Computed values

Compound & Space group & System & Functional & Calculated E_gap [eV] & experiment \\
\hline
AlGa2N3 & P3m1 & ε_biax = +3% in the (0001) plane, all other strains zero & PBE0@PBE & 3.78 & AlGa2N3 (alloy, P63mc): band gap 4.09 eV (film, photoluminescence peak) \\
ordered Ge0.25Si0.75 & P-4m2 & (110)-plane biaxial strain: +3.6% & PBE0 & 1.32 & - \\
ScAlRh2 & P4/mmm & - & WC & 0.00 & - \\
ordered Mg0.5Cd0.5S & P3m1 & - & WC & 1.87 & - \\
HfNTa & P4/nmm & - & PBEsol & 0.00 & - \\
hexagonal lanthanum oxysulfide & - & - & PBE & 3.05 & - \\
CN3Zr4 & P4/mmm & - & r²SCAN & 0.00 & - \\
AlAsBN & R3m & 4 GPa & mBJ & 1.08 & - \\
zinc-blende Si0.5Ge0.5 & - & (001)-plane biaxial strain: -1% & PBEsol & 0.35 & Si0.5Ge0.5 (alloy, amorphous): optical gap 1.43 eV (film, hydrogenated a-Si,Ge:H, about 50 at.% Ge, magnetron sputtered, Tauc plot) \\
AlGa2P3 & I-4m2 & - & HSE06@PBE & 2.26 & - \\
platinum monogermanide & P63/mmc & at the lattice parameters of PtSn & PBEsol+SOC & 0.00 & unstrained PtGe (B31, Pnma): band gap 0 eV (a metal, no gap) \\
MgMoN2 & P63/mmc & at 12 GPa & WC & 0.84 & - \\
PPtY & F-43m & - & PBE0 & 0.86 & - \\
GaInO3 II & - & uniaxial ε_[0001] = +1.6%, ε⊥ = 0 & SCAN & 1.96 & unstrained GaInO3 (β-Ga2O3 type, C2/m): band gap 3.3 eV (approximate) \\
ScAlN2 & P4/mmm & +2.4% uniaxial strain along [110] & GW (G₀W₀@PBE) & 1.73 & - \\
B11 CuTi & - & (001)-plane biaxial strain: +2% & PBE & 0.00 & - \\